{"formula": "cubic ScAgZn2", "sg": "Fm-3m", "xc": "DFT-LDA", "formation enthalpy [eV/atom]": -0.34}
{"formula": "cubic Ti3CrN4", "sg": "Pm-3m", "xc": "MACE-MPA-0 (machine-learned potential)", "formation enthalpy [eV/atom]": -1.43}
{"formula": "rhombohedral HfZrCSe", "sg": "R3m", "xc": "hybrid DFT (HSE06)", "formation enthalpy [eV/atom]": -1.36}
{"formula": "Ga2Se2S", "sg": "Cm", "xc": "MACE-MPA-0+D3(BJ) (machine-learned potential)", "formation enthalpy [eV/atom]": -0.60}
{"formula": "rhombohedral ZnAl4As4Se", "sg": "R3m", "xc": "PET-OMat-S (machine-learned potential)", "formation enthalpy [eV/atom]": -0.52}
{"formula": "Li2ScAlO4", "sg": "I-42m", "xc": "DFT (r2SCAN)", "formation enthalpy [eV/atom]": -3.03}
{"formula": "Ga5PSb4", "sg": "I-4", "xc": "DFT (PBEsol)", "formation enthalpy [eV/atom]": -0.16}
{"formula": "hexagonal MoVP", "sg": "P-62m", "xc": "DFT (PBEsol)", "formation enthalpy [eV/atom]": -0.66}
{"formula": "tetragonal AgZn2AlTe4", "sg": "I-42m", "xc": "PET-OMat-S (machine-learned potential)", "formation enthalpy [eV/atom]": -0.42}
{"formula": "monoclinic Ca2LaBiO6", "sg": "C2/m", "xc": "r²SCAN+D3(BJ)-ATM", "formation enthalpy [eV/atom]": -2.59}
{"formula": "orthorhombic LaCuS2", "sg": "Pmma", "xc": "DFT (r2SCAN)", "formation enthalpy [eV/atom]": -1.56}
{"formula": "A15 Mo3Sn", "xc": "DFT (PBEsol)", "formation enthalpy [eV/atom]": 0.01}
{"formula": "tetragonal TiRu5Si4", "sg": "P4/mmm", "xc": "r²SCAN+D3(BJ)-ATM", "formation enthalpy [eV/atom]": -0.73}
{"formula": "monoclinic BeCd3Te4", "sg": "Cm", "xc": "r²SCAN-L", "formation enthalpy [eV/atom]": -0.47}
{"formula": "rhombohedral Cu3SbTe3S", "sg": "R3m", "xc": "hybrid DFT (HSE06)", "formation enthalpy [eV/atom]": -0.16}
{"formula": "trigonal PtTi2S3Se3", "sg": "P3m1", "xc": "DFT (r2SCAN)", "remark": "doubtful: it includes the strain energy of another functional's geometry", "formation enthalpy [eV/atom]": -1.08}
{"formula": "cubic TaIrCo4", "sg": "F-43m", "xc": "DFT (r2SCAN)", "formation enthalpy [eV/atom]": -0.22}
{"formula": "BaCu2B2", "sg": "I4/mmm", "xc": "DFT (r2SCAN)", "formation enthalpy [eV/atom]": 0.20}
{"formula": "Sr2AgAuO4", "sg": "C2/m", "xc": "MACE-MPA-0+D3(BJ) (machine-learned potential)", "formation enthalpy [eV/atom]": -1.66}
{"formula": "tetragonal MgZn3Zr4Bi4", "sg": "I4mm", "xc": "DFT (r2SCAN)", "formation enthalpy [eV/atom]": -0.35}
{"formula": "tetragonal TaPdRhAl", "sg": "I4/mmm", "xc": "rSCAN", "formation enthalpy [eV/atom]": -0.73}
{"formula": "ScZrRuRh", "sg": "P4mm", "xc": "RPA@r²SCAN", "formation enthalpy [eV/atom]": -0.84}
{"formula": "orthorhombic BeZn4SeTe4", "sg": "Imm2", "xc": "DFT (r2SCAN)", "formation enthalpy [eV/atom]": -0.58}
{"formula": "tetragonal ZrTaPt", "sg": "P4/nmm", "xc": "PET-OMat-S (machine-learned potential)", "formation enthalpy [eV/atom]": -0.49}
{"formula": "tetragonal LaTi2TaO8", "sg": "I-4m2", "xc": "r²SCAN+D3(BJ)-ATM", "remark": "doubtful: it includes the strain energy of another functional's geometry", "formation enthalpy [eV/atom]": -3.23}
{"formula": "hexagonal PtCu2", "sg": "P-62m", "xc": "r²SCAN+rVV10", "formation enthalpy [eV/atom]": -0.05}
{"formula": "Ir4PdAuZn6", "sg": "I4/mmm", "xc": "DFT (PBEsol)", "formation enthalpy [eV/atom]": -0.23}
{"formula": "rhombohedral CdHgZn5Te7", "sg": "R3m", "xc": "r²SCAN+D4", "formation enthalpy [eV/atom]": -0.48}
{"formula": "trigonal Cs2NaRhCl6", "sg": "P-3m1", "xc": "PET-OMAD-S (machine-learned potential)", "formation enthalpy [eV/atom]": -1.51}
{"formula": "orthorhombic Ti2Ga", "sg": "Cmcm", "xc": "DFT (PBEsol)", "formation enthalpy [eV/atom]": -0.39, "measured": "Ti2Ga (P63/mmc): formation enthalpy = -117 kJ/mol (powder, 298 K, direct synthesis calorimetry)"}
{"formula": "cubic Zr6PtAg", "sg": "Pm-3", "xc": "DFT (PBEsol)", "formation enthalpy [eV/atom]": -0.32}
{"formula": "La4In3Ga", "sg": "R-3m", "xc": "PET-OMAD-S (machine-learned potential)", "formation enthalpy [eV/atom]": -0.54}